## SnAlSrH [P3m1]
r2SCAN meta-GGA results
average volume per atom: 22 Å3/atom

## Ga3Al2P3As2 [Cm], In substituting for Ga (next to 4 As), 1 in 9
DFT (PBEsol) results
calculated width of the largest electronic gap close to E<sub>F</sub>: 1.007 eV
calculated energy of the lowest unoccupied state relative to the highest occupied state: 1.007 eV

## Ta2O5 [P2/m]
HSE06@PBE results
calculated width of the largest electronic gap close to E<sub>F</sub>: 3.942 eV
calculated energy of the lowest unoccupied state relative to the highest occupied state: 3.942 eV
measured: Ta2O5 (phase not stated): band gap 4.0 eV

## ordered In<sub>0.75</sub>Ga<sub>0.25</sub>N [Pm], Pb atom occupying an In lattice site (Pb<sub>In</sub>) (site 3 of 3), doped with 16.7% lead
DFT (PBE) results
remark: doubtful
net magnetic moment of the simulation cell (spin only): 0.091 μ_B
maximum site-projected spin moment: 0.019 μ_B

## Mo<sub>2</sub>WS<sub>6</sub> [Cm], nanosheet, 1 monolayer
PBE+D3(BJ) results
E<sub>vac</sub> − E<sub>VBM</sub>: 5.8 eV

## PdSeS [P2<sub>1</sub>/c], neutral Pd monovacancy (V<sub>Pd</sub>) (site 1 of 2), supercell of 24 atoms
DFT (PBE) results
calculated energy of the lowest unoccupied state relative to the highest occupied state: 0.000 eV

## CoCu [P2/m], (001) surface, 18.2 Å film
MACE-MPA-0 (machine-learned potential) results
surface energy per unit area: 1.6 J/m2

## Zr<sub>3</sub>HfSr<sub>4</sub>O<sub>12</sub> [P4/m]
MACE-MPA-0+D3(BJ) (machine-learned potential) results
mixing energy relative to SrHfO<sub>3</sub> and SrZrO<sub>3</sub> in the I4/mcm structure: 0.794 meV atom⁻¹

## ZnMg<sub>2</sub>O<sub>3</sub> (10-10) surface [P-3m1], 5.2 Å thick
HSE06 hybrid DFT results
calculated smallest direct gap: 2.724 eV

## TlMg<sub>2</sub>Ba [Fm-3m]
DFT (PBEsol) results
remark: doubtful
mean density of states in a window of roughly ±0.2 eV centred on E<sub>F</sub>: 0.379 states/eV per atom

## YF<sub>3</sub> [Pnma]
DFT (PBE) results
average volume per atom: 13 Å3/atom
measured: volume 11.95 Å³/atom (diffraction)

## GeSc<sub>2</sub>SeTe<sub>3</sub> (010) surface [Imm2], 8.8 Å thick
revPBE results
E<sub>vac</sub> − E<sub>VBM</sub>: 4.5 eV

## Pb2MgSeTe2 [I4mm], (110) surface, 6.3 Å film
HSE06@PBE results
E<sub>vac</sub> − E<sub>VBM</sub>: 4.8 eV

## Zr<sub>3</sub>Si<sub>3</sub>N<sub>8</sub> [R3], neutral N monovacancy (V<sub>N</sub>) (next to 2 Si), supercell of 28 atoms
DFT (PBEsol) results
largest displacement of a host atom: 0.313 Å

## Al<sub>3</sub>PAs<sub>2</sub> [Cm], neutral P self-interstitial (P<sub>i</sub>), supercell of 36 atoms
DFT (PBE) results
net magnetic moment of the simulation cell (spin only): 0.989 μ_B
maximum site-projected spin moment: 0.113 μ_B

## ZrTiGe<sub>2</sub>Si<sub>2</sub> [F222]
optB88-vdW results
mean density of states in a window of roughly ±0.4 eV centred on E<sub>F</sub>: 0.380 states/eV per atom